DFT results

Cd2HgS3 (space group Cmc21) was studied in optB86b-vdW, where its computed Eg equals 0.5 eV.
Mg2Sc2Cu (space group I4/mmm, tetragonal) (-1.5% uniaxial strain parallel to [100]) was studied in HSE03, where its density of electronic states g(E) within roughly 0.2 eV on either side of the Fermi level equals 0.485 states/eV per atom.
CuNi2Co (space group P4/mmm, tetragonal) was studied in r2SCAN meta-GGA, where its volumetric mass density equals 9.106 g/cc, its avg. NN distance rNN equals 2.460 Å, its average distance from Ni to its 12 nearest neighbors equals 2.495 Å and its average distance from Cu to its 12 nearest neighbors equals 2.495 Å.
Na2TlInCl4 (space group P2/m) (on the lattice of Na2TlInBr4) was studied in HSE06 hybrid DFT, where its computed smallest valence-to-conduction band gap at the same k-point equals 4.082 eV.
Within DFT (PBEsol), Ta2SiP (space group P4mm, tetragonal) is found to have a density of electronic states g(E) within roughly 0.2 eV on either side of the Fermi level of 0.465 states/eV per atom, a Fermi-surface average of vF of 4.488 10⁵ m/s, a shear modulus (VRH average) of 99.50 GPa, an aggregate Young's modulus Y (VRH) of 252.0 GPa, a c11 of 275.3 GPa and a c12 of 122.2 GPa.
Ti3PtCo2 (space group P4/mmm) was studied in DFT (PBEsol), where its bulk modulus equals 196 GPa.
Within DFT (PBEsol), LaNiAl4Ge2 (space group R-3m, rhombohedral) ((0001)-plane biaxial strain: -1%) is found to have a cell volume per atom of 19 Å³/atom.
Within PBEsol+D3(BJ), ordered AlP0.6Sb0.4 (space group R3m, rhombohedral) (remark: doubtful: it includes the strain energy of another functional's geometry) is found to have a formation energy from the elements of -0.2 eV atom⁻¹.
CsCl-type RhY was studied in PET-OMAD-S (machine-learned potential), where its bulk modulus equals 110 GPa.
Bi2InTe4Cl (space group C2/m, monoclinic) was studied in PET-MAD-S 1.6 (machine-learned potential), where its bulk modulus equals 24 GPa.
MgTe (space group F-43m) was studied in r2SCAN+D4, where its computed Eg equals 3.2 eV. Measurements on MgTe (F-43m) find a band gap of 3.5 eV (quoted in the Experimental column of Table 1).
Within r2SCAN meta-GGA, KSrHgAs (space group F-43m, cubic) (constrained to the KSrHgSb lattice) is found to have an avg. NN distance rNN of 3.509 Å and an As-site bond length averaged over the 8 nearest neighbours of 3.509 Å.